DFT results

Zn2Be3Si5N10 (Pc) by hybrid DFT (HSE06) => mean atomic volume 9.1 Å³ per atom
ZnBe2V2O8 (P-3) by DFT (r2SCAN) => mean atomic volume 11.0 Å³ per atom
Tl2GeTe3 (P2_1/c) by r2SCAN+rVV10 => mean atomic volume 32.5 Å³ per atom
Cu9Cd3SnSb3S13 (R3) by hybrid DFT (HSE06) => mean atomic volume 20.9 Å³ per atom
Cu7MgGe8O24 (P2/m) by DFT (PBEsol) => mean atomic volume 12.3 Å³ per atom
ScHO (R-3m) by hybrid DFT (HSE06) => mean atomic volume 10.0 Å³ per atom
KSr3Ta4O12 (P-6m2) by DFT (r2SCAN) => mean atomic volume 13.9 Å³ per atom
MgHfAuB3 (P-3m1) by DFT (r2SCAN) => mean atomic volume 11.9 Å³ per atom
ordered Mg0.75Hg0.25 (Pm-3m) by DFT (r2SCAN) => mean atomic volume 20.6 Å³ per atom [experimental value: Mg0.75Hg0.25 (R32): volume = 21.68 Å³/atom (diffraction)]
chalcopyrite copper aluminum sulfide (I-42d) by SCAN => mean atomic volume 18.2 Å³ per atom [experimental value: volume = 18.38 Å³/atom (diffraction)]
Ca4CrV3O12 (I4_1/a) by r2SCAN+U => mean atomic volume 12.5 Å³ per atom
ordered Ga2SiAsTe0.5Se1.5 (P3m1) by optB88-vdW => mean atomic volume 25.6 Å³ per atom